Q: What does r2SCAN+D3(BJ) give for LiH$_{2}$I in P2$_{1}$/m (+0.75% biaxial strain parallel to (001))?
A: The strain-induced change in total energy is -0.082 meV per atom and the mean biaxial stress (tension positive) is 0.291 GPa.

Task: estimate the rSCAN result for PtRu in R-3m.
Answer: average volume per atom 14.4 Å³ per atom

Task: estimate the evGW@r2SCAN result for TiSn$_{3}$S$_{7}$Se in R3m (+1% axial strain in the [0001] direction).
Answer: calculated lowest direct band-gap energy E$_{dir}$ 1.761 eV

Task: estimate the PET-OMat-S (machine-learned potential) result for PuIn$_{2}$ in Fd$\bar{3}$m.
Answer: longitudinal wave speed c$_{L}$ in a polycrystal 2.949 km/s, polycrystalline transverse sound velocity 1.692 km/s and θ$_{D}$ from the mean sound velocity 188.9 K

Q: What does r2SCAN give for BiTiF$_{6}$ in R$\bar{3}$ (+1.5% axial strain in the [0001] direction)?
A: The crystal density is 4.998 g/cm³, the mean NN distance is 2.014 Å, the distance from bismuth to the closest atom in its first coordination shell is 2.280 Å, the longest Bi–X distance (X = first-shell neighbor) is 2.280 Å and the avg. transverse strain ε$_{T}$ is -0.970 %.

Q: What does r2SCAN give for BaSbAs$_{2}$ in C2/m (under 4 GPa)?
A: The average volume per atom is 27.7 Å³ per atom.

Task: estimate the HSE06 result for Ni2AuIn2 in P3m1 (at 16 GPa).
Answer: calculated E$_{gap}$ 0.00 eV

Task: estimate the rMS-RPBEl result for Hf3TiCu2 in Amm2 (remark: doubtful: it includes the strain energy of another functional's geometry).
Answer: E$_{f}$ -0.15 eV atom⁻¹

Task: estimate the r2SCAN result for Nb$_{3}$B$_{4}$ in Immm (-1% biaxial strain parallel to (100)).
Answer: average volume per atom 10.3 Å³ per atom
Experimentally, unstrained Nb3B4 (Immm) has a volume of 10.97 Å³/atom (diffraction).

Q: What does G0W0+BSE give for MgBe$_{3}$Se$_{4}$ in P$\bar{4}$3m?
A: The refractive index at λ = 589 nm from the Bethe–Salpeter equation is 2.443.

Q: What does rVV10 give for C6H9N3S2 in P21?
A: The effective mass of electrons is 1.94 m_0.

Task: estimate the r2SCAN result for ordered Nb$_{3}$Mo$_{0.25}$W$_{0.75}$ in I4/mmm (-1% biaxial strain parallel to (001)).
Answer: average DOS within approximately ±0.4 eV of the Fermi level 1.062 states/eV per atom, strain-induced change in total energy 4.014 meV per atom and mean biaxial stress (tension positive) -3.274 GPa

Q: What does r2SCAN give for Y$_{2}$Ni$_{6}$AlTl$_{3}$ in C2/m?
A: The average DOS within approximately ±0.4 eV of the Fermi level is 0.822 states/eV per atom.

Task: estimate the SevenNet-0 (machine-learned potential) result for BeAu$_{2}$F$_{4}$ in I$\bar{4}$2m.
Answer: average volume per atom 14.7 Å³ per atom

Q: What does PBEsol give for FeB in Cmcm (+0.5% axial strain in the [010] direction)?
A: The m$_{L}$ (most magnetic element) is 0.028 μ_B, the strain-induced change in total energy is 0.229 meV per atom and the uniaxial normal stress (compression negative) is 1.773 GPa.

Q: What does SevenNet-l3i5+D3(BJ) (machine-learned potential) give for BeOsSi in I4mm?
A: The C$_{44}$ is 55.71 GPa, the ν$_{H}$ is 0.379, the longitudinal wave speed c$_{L}$ in a polycrystal is 5.884 km/s, the polycrystalline transverse sound velocity is 2.602 km/s and the θ$_{D}$ from the mean sound velocity is 392.3 K.

Q: What does LDA give for C$_{6}$H$_{10}$ClNO$_{2}$ in P$\bar{1}$?
A: The calculated E$_{gap}$ is 5.14 eV.

Q: What does PET-OMat-S (machine-learned potential) give for YSc$_{3}$Sb$_{3}$Te in Immm (ordered, space group Immm, 42% unlike pairs)?
A: The E$_{f}$ is -1.05 eV atom⁻¹.

Q: What does r2SCAN give for Mn$_{23}$C$_{6}$ in Fm$\bar{3}$m (under 3 GPa) (remark: doubtful)?
A: The net spin moment is 0.85 Bohr magnetons per atom.

Task: estimate the PBEsol result for Si$_{3}$Ge$_{6}$C in R3m (-1% axial strain in the [0001] direction).
Answer: average volume per atom 19.6 Å³ per atom

Q: What does PBEsol give for ZrNH in P4$_{2}$/mmc?
A: The average volume per atom is 10.3 Å³ per atom.

Q: What does r2SCAN give for MgNbFeAl in F$\bar{4}$3m?
A: The calculated lowest direct band-gap energy E$_{dir}$ is 1.278 eV.

Q: What does PBEsol give for KNbO3 in Pm-3m (+3% uniaxial strain along [001], other dimensions held) (remark: doubtful: two programs disagree under PBEsol)?
A: The absorption index k at 193 nm is 0.587.

Task: estimate the SCAN0 result for Pb$_{3}$MgS$_{4}$ in P4/mmm (+3% biaxial strain parallel to (001)).
Answer: calculated E$_{gap}$ 1.79 eV

Q: What does PBEsol give for Hf$_{4}$FeCu$_{3}$ in P4/mmm (remark: without LO-TO splitting)?
A: The highest optical phonon frequency at Γ is 205 cm^-1.

Task: estimate the r2SCAN+D3(BJ) result for C7H7ClO4 in P-1.
Answer: lowest q = 0 optical phonon frequency ν$_{opt}$ (minus sign if imaginary) 39.66 cm^-1

Q: What does PBEsol give for Co$_{3}$P$_{4}$ in Immm (remark: doubtful: the cells may differ in a second way, such as a distortion that only some of them made, so their differences needn't come from the stated change)?
A: The crystal density is 5.694 g/cm³ and the mean NN distance is 2.307 Å.

Task: estimate the HSE06 result for CuAgPtNiAl$_{4}$ in Pmmm.
Answer: average volume per atom 13.8 Å³ per atom

Q: What does PBE0 give for BaSr2CaS4 in Cmmm (-3% biaxial strain in the (001) plane)?
A: The calculated lowest direct band-gap energy E$_{dir}$ is 3.812 eV.

Q: What does PBEsol give for MnTaMoIr in P$\bar{4}$3m?
A: The average volume per atom is 14.8 Å³ per atom.

Q: What does r2SCAN give for Na$_{2}$AgTlF$_{6}$ in R3 (-3% equibiaxial strain in (11$\bar{2}$0), other strain components zero) (remark: doubtful)?
A: The hole conductivity effective mass (directional harmonic mean) is 9.128 m_0.

Q: What does WC give for FeNiZn$_{4}$Cd$_{2}$ in P4/mmm?
A: The average DOS within approximately ±0.2 eV of the Fermi level is 0.492 states/eV per atom, the DOS spin polarization near E$_{F}$ is -31.45 % and the max. atomic spin moment m$_{s}$ is 2.246 μ_B.